compound	space group	case	functional	remark	result	measured
SnBiSbS4	I-4m2, tetragonal	-	PET-OMAD-S+D3(BJ) (machine-learned potential)	-	lowest zone-center optical phonon frequency (negative if imaginary) -143.9 cm^-1	-
SnO (tin(II) oxide)	-	nanosheet, uniaxial strain of +1% parallel to the shortest primitive vector, no Poisson relaxation	SevenNet-l3i5 (machine-learned potential)	-	strain energy per atom 0.432 meV/atom; σ_2D (uniaxial, tensile positive) 0.364 N/m	-
EuNi2PbSn3	Pnma, orthorhombic	-	PBE+U	-	largest on-site spin moment 6.730 Bohr magnetons	-
ZrTa2C3	Cmcm, orthorhombic	-	PET-OMat-S (machine-learned potential)	-	volume 11.7 Å³ per atom	-
InGa2Al3N6	Cm	-1.2% biaxial strain in the (010) plane	PET-OMat-S (machine-learned potential)	-	strain energy per atom 3.930 meV/atom; mean in-plane stress σ_∥ (positive = tensile) -4.374 GPa	-
TaMo2N3	P-3m1, trigonal	-	PBEsol	-	volume 10.1 Å³ per atom	-
W	Im-3m	-	PBEsol	-	density of electronic states g(E) within roughly 0.2 eV on either side of the Fermi level 0.449 states/eV per atom; mean Fermi velocity ⟨v_F⟩ 8.232 10⁵ m/s; unscreened plasma energy averaged over polarisation directions 7.787 eV; product of resistivity and electron mean free path, averaged over directions 7.943 10⁻¹⁶ Ω m²	plasma energy = 6.2 eV (295 K, Drude fit); W (Im-3m): product of resistivity and mean free path = 10.1 10⁻¹⁶ Ω m² (film, by Fuchs' model, Fuchs-Sondheimer fit of resistivity against thickness)
HfTiSi2O8	I-4m2, tetragonal	-	PBE	-	ΔH_f -2.94 eV per atom	-
YBiO4	I4_1/amd, tetragonal	-	PBE	-	D_calc 6.264 g/cm³; average nearest-neighbor distance 2.071 Å; a-axis length 7.388 Å; cell parameter along the c axis 7.030 Å; average distance from the Bi site to its 4 nearest neighbors 2.021 Å	-
SnZnSeTe	Pm	-	revTPSS	doubtful: it includes the strain energy of another functional's geometry	ΔH_f -0.32 eV per atom	-
Fe3Co2Pt	Cmmm, orthorhombic	-	PET-OMat-S (machine-learned potential)	without LO-TO splitting	ω_max(Γ) 254 cm^-1	-
Fe2Co2PtNi7	Pmm2, orthorhombic	(001) biaxial strain, ε = +3%	PBE	-	magnetization M 1.13 μ_B/atom	-